{"formula": "monoclinic O5 V2", "sg": "C2/m", "xc": "r²SCAN", "calculated least direct gap [eV]": 2.15, "measured": "O5 V2 (Pmmn): smallest direct gap 2.3 eV (powder, diffuse reflectance)"}
{"formula": "trigonal Br1 Cu1 Lu2 Se3", "sg": "P3m1", "xc": "HSE06", "calculated least direct gap [eV]": 2.43}
{"formula": "rhombohedral K1 Se2 Y1", "sg": "R-3m", "xc": "r2SCAN+rVV10", "calculated least direct gap [eV]": 3.10}
{"formula": "rhombohedral Ba1 F6 Pb1", "sg": "R-3", "xc": "HSE06", "calculated least direct gap [eV]": 5.51}
{"formula": "Mg3NiMn2O6", "sg": "P-3m1", "xc": "r2SCAN+U", "calculated least direct gap [eV]": 2.79}
{"formula": "monoclinic Be2 O3 Zn1", "sg": "Cc", "xc": "r2SCANh", "calculated least direct gap [eV]": 5.33, "density [g/cm³]": 4.44}
{"formula": "rhombohedral Ca4 Mn2 O9 Ru1", "sg": "R3", "xc": "r2SCAN+U", "calculated least direct gap [eV]": 0.57}
{"formula": "K2PtCl6-type Rb2ZrCl6", "xc": "HSE06", "calculated least direct gap [eV]": 4.90}
{"formula": "elpasolite K2NaScF6", "sg": "Fm-3m", "xc": "HSE06", "calculated least direct gap [eV]": 9.01, "density [g/cm³]": 2.80, "energy above competing phases [meV/atom]": -16}
{"formula": "monoclinic Br1 Ir1 Te1", "sg": "P21/m", "xc": "HSE06", "calculated least direct gap [eV]": 1.62}
{"formula": "monoclinic O6 Pb2 W1 Zn1", "sg": "Cm", "xc": "HSE06", "calculated least direct gap [eV]": 4.02}
{"formula": "orthorhombic Cs1 S4 Tl2 V1", "sg": "Ama2", "xc": "PBE", "calculated least direct gap [eV]": 2.01}
{"formula": "trigonal As2 Ba1 Sn1 Zn1", "sg": "P-3m1", "xc": "r²SCAN", "calculated least direct gap [eV]": 0.37}
{"formula": "monoclinic Mo1 O6 Pb2 Zn1", "sg": "Cm", "xc": "HSE06", "calculated least direct gap [eV]": 3.28}
{"formula": "GaBP2O8", "sg": "I-4", "xc": "r²SCAN", "calculated least direct gap [eV]": 6.28}
{"formula": "trigonal Bi3 Cl9 Ga2 Te3", "sg": "P3m1", "xc": "r2SCAN+D4", "calculated least direct gap [eV]": 0.54}
{"formula": "orthorhombic As1 Au1 K2", "sg": "Cmcm", "xc": "PBE", "calculated least direct gap [eV]": 1.02}
{"formula": "tetragonal Hf1 Li2 N2", "sg": "P42/nmc", "xc": "HSE06", "calculated least direct gap [eV]": 4.12}
{"formula": "tetragonal Br1 F2 Na1 Pb1", "sg": "I4mm", "xc": "HSE06", "calculated least direct gap [eV]": 4.59}
{"formula": "Sr3V2O8", "sg": "R-3m", "xc": "PBE", "calculated least direct gap [eV]": 3.75, "measured": "optical gap 3.85 eV (rhombohedral, fundamental absorption boundary, optical absorption)"}
{"formula": "NaCl-type TlI", "xc": "HSE06", "calculated least direct gap [eV]": 2.59, "measured": "TlI (Cmcm): band gap 2.79 eV"}
{"formula": "Pb4Te3Se", "sg": "R3m", "xc": "HSE06", "calculated least direct gap [eV]": 0.74}
{"formula": "orthorhombic Bi1 O4 V1", "sg": "Ama2", "xc": "PBE", "calculated least direct gap [eV]": 3.00}
{"formula": "tetragonal Cr1 O5 P1", "sg": "P4/n", "xc": "r2SCAN+U+rVV10", "calculated least direct gap [eV]": 1.85}